Crystal & Space group & Functional & Cell volume per atom [Å3/atom] & observed \\
\hline
hexagonal BaZrSe3 & P63/mmc & PBE & 29 & - \\
TiPd2Cd & Fm-3m & r2SCAN & 16 & - \\
monoclinic Hf$_{3}$Lu$_{2}$O$_{9}$ & #8 & r2SCAN & 12 & - \\
rhombohedral Co$_{3}$FeY$_{2}$ & #166 & r2SCAN & 16 & - \\
cubic titanium monohydride & #225 & r2SCAN & 10 & - \\
Ba3Mn2Sb2F4 & I4/mmm & PBE & 23 & - \\
rhombohedral BaLa$_{2}$O$_{4}$ & #166 & r²SCAN+rVV10 & 18 & - \\
orthorhombic divanadium pentoxide & #63 & r²SCAN+rVV10 & 14 & V2O5 (Pmmn): volume = 12.65 Å³/atom (diffraction) \\